Simulation summary

We ran EAM (force field) on Ti₈Mo₂CoNi in I4/mmm and found that its compression modulus is 134 GPa.

When HgSc₂Se₂Te₂ in C2 (lattice parameters set to HgGa₂Se₂Te₂ values) is calculated with evGW0@r2SCAN, the calculated electronic band gap is 2.2 eV.

When La₃ScO in Pm-3m is calculated with r²SCAN, the atomic volume is 27 Å³/atom.

When TiPd in P4/mmm is calculated with r²SCAN, the atomic volume is 16 Å³/atom. In experiments on TiPd (Pm-3m), the volume is 16.08 Å³/atom (diffraction).

We ran MACE-MPA-0 (machine-learned potential) on MgPt₆Sn in P4/mmm (remark: without LO-TO splitting) and found that its highest Γ-point phonon frequency is 266 cm⁻¹.

When La₃SnC in I4mm is calculated with PBEsol, the formation enthalpy is -0.3 eV atom⁻¹.

We ran WC on Cu₃Ni₃Sn₂ in Fmmm (-3% (100) biaxial strain) and found that its calculated electronic band gap is 0.0 eV.

When zinc silicon arsenide in Pna2₁ is calculated with PBEsol, the lowest optical phonon frequency at Γ (imaginary shown as negative) is 57.88 cm⁻¹.

We ran PBEsol on ordered CdSn₀.₅Si₀.₅P₂ in I-4 (+2.4% biaxial strain parallel to (110), zero out-of-plane strain) (remark: without LO-TO splitting) and found that its highest Γ-point phonon frequency is 427 cm⁻¹.

We ran PBEsol on Al5PAsSb3 in Imm2 and found that its atomic volume is 26 Å³/atom.

When LaYCN2O2 in P3m1 is calculated with PBEsol, the atomic volume is 15 Å³/atom.

When Ba₂OsInO₆ in Fm-3m is calculated with PBEsol (remark: not the ground state), the total magnetic moment per atom is 0.3 Bohr magnetons per atom.